DFT results

Crystal; Space group; Case; Theory; Remark; Result; measured
trigonal Co3Ag4Cu5; P3m1, trigonal; Cd_Cu (site 2 of 5), 20% Cd-doped; HSE06; doubtful; total magnetization of the cell 6.462 μB; -
tetragonal Si4CGe3; I-42m, tetragonal; -; SG4; doubtful: the gap is so narrow that the bands may be crossed or inverted; calculated smallest valence-to-conduction band gap at the same k-point 0.072 eV; -
trigonal Ta4NbV3C4; P3m1, trigonal; Va_C^× (next to 3 Nb and 3 Ta), 48-atom supercell, referenced to the pure elements; vdW-DF2; doubtful: it includes the strain energy of another functional's geometry; energy of formation 2.3 eV; -
trigonal Zr3NbGa2C2 (11-20); P3m1, trigonal; t_film = 8.1 Å; HLE17; -; calculated band gap Eg 0.0 eV; -
Sr2Ga3; Fdd2; -; SG4; -; electronic DOS in a window of about ±0.2 eV centered on the Fermi energy 0.577 states/eV per atom; -
Ag5InF8; C2/m; -; HSE06; -; "calculated widest gap in the density of states around EF 2.333 eV; calculated energy of the lowest unoccupied state relative to the highest occupied state 2.333 eV"; -
trigonal Ru3Rh4Co7; P3m1, trigonal; Cu_Rh (site 4 of 4), 8.33% Cu-doped; r2SCAN; -; "electronic DOS in a window of about ±0.4 eV centered on the Fermi energy 1.012 states/eV per atom; DOS spin polarization near EF -19.93 %; total magnetization of the cell 40.77 μB; maximum local spin moment 2.041 μB"; -
Cu2CdSiS4; Pmn21; Sb substituting for Si, 1 in 4; LDA; doubtful: the moment doesn't fit the electron count, so bands are partly filled on this k-mesh; "total magnetization of the cell 0.802 μB; maximum local spin moment 0.169 μB"; -
rhombohedral MgLa2MnO6 (11-20); R-3, rhombohedral; t_film = 11.0 Å; HSE06; -; calculated band gap Eg 3.2 eV; -
orthorhombic ZnGePAs; I2_12_12_1, orthorhombic; B_Ge, on 1 of 8 sublattice sites; r2SCAN; -; substitutional energy 1.0 eV; -
monoclinic BaO4 (100); C2/c, monoclinic; t_film = 4.9 Å; PBEsol; -; work function 4.5 eV; -
hexagonal Sc2AsSe; P6_3/mmc, hexagonal; -; r2SCAN; -; formation energy per atom -1.8 eV atom⁻¹; -
trigonal Sc2ZrN3; P-3m1, trigonal; -; PBEsol; -; volume per atom 11 Å³/atom; -
rhombohedral KO3I; R3m; (11-20) surface, 12.3 Å film; PBEsol; -; valence band maximum below the vacuum level 6.0 eV; -
Zr3Mn3Ge2Si; -; (10-10) film, about 11 Å thick (on the ordered crystal's own axes); vdW-DF2; -; work function 3.5 eV; -
orthorhombic CsNa2F3; Immm, orthorhombic; Br_F (6-fold site), on 1 of 15 sublattice sites; SevenNet-0 (machine-learned potential); doubtful; substitutional energy 2.3 eV; -
Ti5CuAl4; P4/mmm; -; r2SCAN; without LO-TO splitting; top zone-centre optical mode 322 1/cm; -
PdAu; -; (100)-oriented slab, t_film ≈ 9 Å, surface ∥ parent {0001}_hex, Ag replacing the outermost Au; HSE06; -; electronic DOS in a window of about ±0.2 eV centered on the Fermi energy 0.389 states/eV per atom; -
chalcopyrite CuInS2; I-42d; Fe substituting for In, 1 in 8; SevenNet-0+D3(BJ) (machine-learned potential); -; substitutional energy 0.5 eV; -
BaLaAgS3; C2/m; neutral La-on-Ag antisite, 36-atom cell, from the pure elements; r2SCAN; -; energy of formation -2.1 eV; -
Zr2Ti2CrN5; I4/mmm; (110) surface, 8.7 Å film; rMS-RPBEl; doubtful: it includes the strain energy of another functional's geometry; γ_surf 1.1 J/m^2; -
Rh5Co; P-3m1; (10-10) surface, 4.6 Å film; HSE06; -; magnetic moment 1.6 μ_B/atom; -
tetragonal K2HgSnSe4; I-42m, tetragonal; -; HSE06; -; "unit-cell edge length a 8.190 Å; cell parameter along the c axis 7.060 Å; ρ 5.003 g/cm^3; ⟨dNN⟩ 2.795 Å; smallest interatomic separation 2.546 Å"; "a = 8.068, c = 6.95 Å (diffraction); K2HgSnSe4 (tetragonal): density = 5.256 g/cm³ (calculated from X-ray cell)"
tetragonal Ca2Pt4CuSi3; P-4m2, tetragonal; Cu_Pt^× (site 3 of 3), 30-atom supercell, referenced to the pure elements; r2SCAN+SOC; doubtful: it includes the strain energy of another functional's geometry; energy of formation 1.5 eV; -